Simulation summary

Crystal & Symmetry & System & Method & V/N [A^3/atom] & experiment \\
\hline
rutile tin dioxide & #136 & -3.6% biaxial strain parallel to (100) & DFT-PBEsol & 11.9 & unstrained SnO2 (P42/mnm): volume = 11.91 Å³/atom (diffraction) \\
rocksalt strontium oxide & - & +1.2% biaxial strain parallel to (110) & PBEsol+D3 & 16.9 & unstrained SrO (Fm-3m): volume = 17.18 Å³/atom (diffraction) \\